Calculated properties

Formula	Symmetry	Functional	Result	experiment
Au1 Cl2 H3 Rb6	C2/m, monoclinic	r2SCAN+rVV10	electron mass (along b) 0.27 m_e; electron mass (along c) 0.99 m_e	-
Mg8 Rh1 Zn2	C2/m, monoclinic	r2SCAN	plasma frequency 5.55 eV; rms Fermi velocity 8.13 ×10⁵ m/s; resistivity times mean free path 13.7 ×10⁻¹⁶ Ω m²; lowest plasma frequency 5.02 eV; highest plasma frequency 5.90 eV; resistivity times mean free path along best axis 12.3 ×10⁻¹⁶ Ω m²	-
LiBiSe2	R-3m	HSE06	calculated least direct gap 1.57 eV; calculated band gap with spin-orbit coupling 0.84 eV; calculated least direct gap with spin-orbit coupling 0.84 eV	-
Ca1 Mg2 N2	P-3m1, trigonal	r2SCAN	energy above hull 0.0 meV/atom; cohesive energy 4.00 eV/atom; density 2.96 g/cm³	-
Ag1 Al1 S2	R3m, rhombohedral	HSE06	calculated least direct gap 2.78 eV; calculated band gap with spin-orbit coupling 2.69 eV	Ag1 Al1 S2 (I-42d): band gap = 3.13 eV (single crystal, room-temperature gap), band gap = 3.19 eV (the energy of the direct band-edge exciton, at 300 K, by thermoreflectance spectroscopy, on a single crystal)
Ca1 Cs2 O12 P4	I-4, tetragonal	r2SCAN	hole mass (in the ab plane) 32 m_e; hole mass (along c) 18 m_e	-
Fe9Ti7O24	P1	r2SCAN+U	mean electron effective mass 14.00 m_e	-
Ni14AlSb	P4/mmm	r2SCAN	electrons per atom (filled shells, Ni 3d) 8.8; band centre from the Fermi level (filled shells, Ni 3d) -2.24 eV; electrons per atom (filled shells, Al 3p) 2.5; band centre from the Fermi level (filled shells, Al 3p) -4.32 eV; electrons per atom (filled shells, Sb 5s) 1.6; band centre from the Fermi level (filled shells, Sb 5s) -11.23 eV	-
N6 Nb1 Sc5	C2/m, monoclinic	r2SCAN	mean Bader basin volume (Sc) 8.7 Å³; mean Bader basin volume (Nb) 10.8 Å³; mean Bader basin volume (N) 13.2 Å³	-
Mn2 O9 Ru1 Sr3	P-3m1, trigonal	r2SCAN+U	absorption of a small sphere in water (400 to 700 nm) 12 μm²/μm³; absorption of a small sphere in water (700 to 1350 nm) 11 μm²/μm³	-
CaSn2Te3	P-3m1	r2SCAN+rVV10	mean electron effective mass 0.28 m_e	-
In2 O5 V1	Pna21, orthorhombic	r2SCAN+U	shear modulus 81.6 GPa; Young's modulus 213 GPa; Poisson ratio 0.31; density 6.39 g/cm³; hydrostatic bulk modulus 182 GPa; universal anisotropy index 0.08	In2 O5 V1 (Pnma): density = 6.52 g/cm³ (single crystal, measured density)